{"compound": "ordered SrNiSn1.75Si0.25", "space_group": "Cm", "method": "PBEsol", "N(E) within ~0.4 eV of EF [states/eV per atom]": 0.496, "ΔH_mix relative to SrNiSi2 (Cmcm) and SrNiSn2 (Cmcm) [meV per atom]": 18.07}
{"compound": "zircon-type scandium orthovanadate", "space_group": "I41/amd", "system": "calcium substitutional on vanadium (Ca_{V}), 1 out of 8", "experiment": "undoped ScVO4 (I41/amd): optical gap = 3.49 eV (77 K, lowest band of the luminescence excitation spectrum)", "method": "HSE06", "calculated largest eigenvalue gap in the neighborhood of the Fermi level [eV]": 2.351, "calculated energy of the lowest unoccupied state relative to the highest occupied state [eV]": 2.351, "net spin magnetic moment per cell [μB]": 3, "largest atomic spin magnetic moment [μB]": 0.858}
{"compound": "MgAu4Zn2Al", "space_group": "R-3m", "method": "PET-OMat-S (machine-learned potential)", "elastic stiffness coefficient c44 [GPa]": 9.21, "VRH Poisson's ratio": 0.428, "aggregate compressional wave velocity VP [km/s]": 3.116, "polycrystalline transverse sound velocity [km/s]": 1.104, "θD from elastic constants [K]": 146.0}
{"compound": "KScTl2I6", "space_group": "R3", "system": "tellurium substitutional on iodine (Te_{I}) (site 1 of 2), 1 out of 18", "method": "HSE06", "calculated largest eigenvalue gap in the neighborhood of the Fermi level [eV]": 1.731, "calculated energy of the lowest unoccupied state relative to the highest occupied state [eV]": 1.133, "net spin magnetic moment per cell [μB]": 1, "largest atomic spin magnetic moment [μB]": 0.463}
{"compound": "SnSi6", "space_group": "C2/m", "system": "neutral silicon vacancy (V_{Si}) (site 2 of 6), Sn-rich environment, 42 atoms per supercell", "method": "HSE06", "remark": "doubtful: it includes the strain energy of another functional's geometry", "formation energy [eV]": 3.88}
{"compound": "PdAg3", "space_group": "P63/mmc", "system": "Pt substituting for Ag, 1 in 18", "method": "r²SCAN+SOC", "N(E) within ~0.4 eV of EF [states/eV per atom]": 0.310}
{"compound": "LaAl2Ge2", "space_group": "P-3m1", "system": "zinc substitutional on aluminum (Zn_{Al}), 1 out of 12", "method": "PBEsol", "N(E) within ~0.4 eV of EF [states/eV per atom]": 0.352}
{"compound": "CrB-type YSi", "space_group": "Cmcm", "system": "Hf substituting for Y, 1 in 16", "method": "r2SCAN", "unit cell dimension a [Å]": 4.251, "b [Å]": 10.51, "length of lattice vector c [Å]": 3.830, "mean dopant–neighbour distance over the 7 closest atoms [Å]": 2.918, "volume change per atom [%]": -1.594}
{"compound": "PtAg2", "space_group": "P-3m1", "system": "(10-11) surface, 4.6 Å film", "method": "r2SCAN", "work function φ [eV]": 4.90}
{"compound": "silicon(II) sulfide", "space_group": "Cmc21", "system": "2D sheet, 2L", "method": "HSE06+D3", "E_vac − E_CBM [eV]": 4.46}
{"compound": "Hf2PtNiSi2", "space_group": "R3m", "system": "Au substituting for Pt, 1 in 4", "method": "MS-B86bl", "remark": "doubtful: it includes the strain energy of another functional's geometry", "substitutional energy [eV]": 2.02}
{"compound": "Mg2TiPd9", "space_group": "P4/mmm", "system": "neutral palladium vacancy (V_{Pd}) (site 2 of 4), 48-atom supercell", "method": "HSE06", "N(E) within ~0.4 eV of EF [states/eV per atom]": 0.581}